Computed values

MS1 run on Sr4Ni2AgAuAl8 (Cm) finished: density of states within about 0.4 eV of the Fermi level = 0.444 states/eV per atom
DFT-PBEsol run on LiOsF6 (R-3), Cl substituting for F, 4.17% Cl finished: net spin moment of the cell = 12 μB, largest spin moment on one atom = 1.582 μB
DFT-PBEsol run on Co5Pd (P4/mmm), (110) surface plane, 3.6 Å thick finished: work function = 4.83 eV
DFT-r2SCAN run on Zr2N2O (I4/mmm), neutral N vacancy, 25-atom cell finished: calculated widest gap near the Fermi level = 1.279 eV, calculated gap between filled and empty levels = 0.000 eV
DFT-PBEsol run on Sr2CaO3 (P-3m1) finished: mean electron mass = 0.52 m_e
DFT-HSE06 run on Ga3AlSb4 (C2221) finished: calculated widest gap near the Fermi level = 1.023 eV, calculated gap between filled and empty levels = 1.023 eV
PET-MAD-S 1.6+D3(BJ) (machine-learned potential) run on ilmenite-type zinc metatitanate (R-3) finished: elastic constant C44 = 45.33 GPa, Poisson's ratio (Hill average) = 0.346, longitudinal speed of sound in a polycrystal = 7.189 km/s, transverse speed of sound in a polycrystal = 3.486 km/s, elastic Debye temperature = 538.0 K
DFT-r2SCAN run on Nb2RhCo2 (P4/mbm) finished: density of states within about 0.4 eV of the Fermi level = 0.809 states/eV per atom
DFT (LDA) run on Pt6Al7InSi (P1) finished: density of states within about 0.4 eV of the Fermi level = 0.196 states/eV per atom
DFT (LDA) run on Tl2CdGeS4 (I-42m), (001) surface plane, 16.2 Å thick (remark: doubtful: it includes the strain energy of another functional's geometry) finished: surface energy = 1.00 J/m2
DFT-r2SCAN run on ZrWMoN2 (Cc), (010) surface plane, 5.2 Å thick finished: work function = 3.35 eV
HISS+SOC run on ZrPtSSe3, Sn_Zr in a sheet, 1/6 substitution (remark: doubtful) finished: ionization energy = 6.23 eV
rigid-ion Morse (force field) run on alpha-PbO2-type tin(IV) oxide (Pbcn) finished: volume = 11.8 Å³/atom; vs lab value: SnO2 (P42/mnm): volume 11.97 Å³/atom (diffraction)
r²SCAN+SOC run on tetragonal triuranium silicide, (101) surface plane, 7.3 Å thick (remark: doubtful: it includes the strain energy of another functional's geometry) finished: surface energy = 1.86 J/m2
DFT-r2SCAN run on FeNi2 (Cmcm), (001) surface, 8.7 Å film finished: density of states within about 0.2 eV of the Fermi level = 0.634 states/eV per atom, spin polarisation near the Fermi level = -56.75 %, largest spin moment on one atom = 3.315 μB
HISS run on NbMo4 (I4/m), (100) surface plane, 7.1 Å thick finished: work function = 4.31 eV
HISS run on YCu4 (I4/mmm), (001) surface plane, 4.4 Å thick finished: work function = 3.18 eV
DFT-PBEsol run on TiNi4Cu3 (I4/mmm), (100) surface plane, 9.1 Å thick finished: density of states within about 0.2 eV of the Fermi level = 0.653 states/eV per atom
DFT-HSE06 run on Ni4Ag5 (I4/mmm) (remark: doubtful: it includes the strain energy of another functional's geometry) finished: energy of formation = 0.19 eV/atom
r²SCAN-L run on Au12Cu3Zn (P4/mmm), In substituting for Au (site 3 of 5), 8.33% In finished: density of states within about 0.4 eV of the Fermi level = 0.299 states/eV per atom
HISS run on Cd5SSe2Te2 (Cm), (010) surface plane, 4.4 Å thick (remark: doubtful: it includes the strain energy of another functional's geometry) finished: surface energy = 0.26 J/m2
r²SCAN+rVV10 run on MgTaNi2 (P4/mmm), (110) surface plane, 6.5 Å thick finished: work function = 4.25 eV
DFT (LDA) run on Hf3Zr2CN4 (R3m) finished: density of states within about 0.4 eV of the Fermi level = 0.283 states/eV per atom
DFT-PBEsol run on Li2BaMg2Si2 (R-3m), Cd_Li, 1/14 substitution finished: density of states within about 0.4 eV of the Fermi level = 0.192 states/eV per atom
DFT-HSE06 run on Rb2CuAuCl2Br4 (I4/mmm), S_Br, 1/12 substitution finished: calculated widest gap near the Fermi level = 1.817 eV, calculated gap between filled and empty levels = 1.025 eV, net spin moment of the cell = 1 μB, largest spin moment on one atom = 0.576 μB
r²SCAN+rVV10 run on La3Ag2Al7 (R-3m), Pb_Ag, 1/8 substitution finished: substitution energy = 1.18 eV
SevenNet-l3i5+D3(BJ) (machine-learned potential) run on Ga2AlSb3 (Pmm2), neutral Al-on-Ga antisite (site 2 of 3), 24-atom cell, from the pure elements finished: defect formation energy = 0.01 eV
r²SCAN0 run on PbS (lead monosulfide) (P63/mmc) finished: calculated band gap = 1.08 eV; vs lab value: PbS (phase not stated): band gap 0.41 eV (bulk value)
DFT-HSE06 run on AgGa2Al3 (C2/m) (remark: doubtful: it includes the strain energy of another functional's geometry) finished: energy of formation = 0.03 eV/atom
SCAN+rVV10 run on MgB4 (magnesium tetraboride) (Pnma), Pb_B (4-fold site), 1/32 substitution (remark: doubtful: it includes the strain energy of another functional's geometry) finished: substitution energy = 6.22 eV
MACE-MPA-0 (machine-learned potential) run on U2SbAsSe2 (P21/m), (010) surface plane, 6.0 Å thick finished: surface energy = 0.98 J/m2
DFT-HSE06 run on Sc6Zn5Sn, (010) film, about 7 Å thick ({110} on the underlying cubic axes), with Mg for the outermost Sc finished: density of states within about 0.2 eV of the Fermi level = 0.429 states/eV per atom